the Lu-Sc-Al compound Lu2ScAl9 in No. 164 was studied in PET-MAD-S 1.6 (machine-learned potential), where its K0 equals 76 GPa.
NaBiTi2O6 in P4mm was studied in PW91 (remark: doubtful: it relaxed to a cell whose proportions differ from the given one's by over 8%), where its K0 equals 65 GPa.
Within PET-OMat-S (machine-learned potential), Ga2Al4SbAs5 in No. 156 is found to have a K0 of 60 GPa.
Within PBEsol, the gallium arsenide GaAs in No. 186 (lattice fixed to that of InAs) is found to have a K0 of 20 GPa. Experimentally, unstrained GaAs (zincblende, F-43m) has a bulk modulus of 74.8 GPa.
Within vdW-DF-cx, the Be-Hf compound Be5Hf in No. 191 (remark: doubtful: the result may have an error that comes from the set-up or the analysis) is found to have a K0 of 182 GPa.
the Mn-Pd-Co-Cu compound MnPdCoCu5 in No. 25 was studied in PET-OMat-S (machine-learned potential), where its K0 equals 139 GPa.
Within r2SCAN+SOC, the tantalum phosphide TaP in No. 109 is found to have a K0 of 213 GPa. Experiment gives TaP (I41md) a bulk modulus of 225 GPa (synchrotron XRD in a diamond anvil cell).
Within PBE+U, the zinc selenide ZnSe in No. 119 (lattice fixed to that of MnSe) is found to have a K0 of 26 GPa. When unstrained ZnSe (zincblende, F-43m) is measured, the bulk modulus is 62.4 GPa.
Within PET-OMAD-S (machine-learned potential), TiMoN in I-4m2 is found to have a K0 of 220 GPa.
the sodium bismuth oxide NaBiO3 in No. 161 was studied in PBEsol, where its K0 equals 100 GPa.
Within MACE-MPA-0 (machine-learned potential), Pb2TiSiO6 in No. 225 is found to have a K0 of 187 GPa.
Within SevenNet-l3i5 (machine-learned potential), the yttrium oxide Y2O3 in No. 115 is found to have a K0 of 116 GPa. Experimentally, Y2O3 (C-type cubic bixbyite, Ia-3) has a bulk modulus of 147 GPa (powder, high-pressure XRD).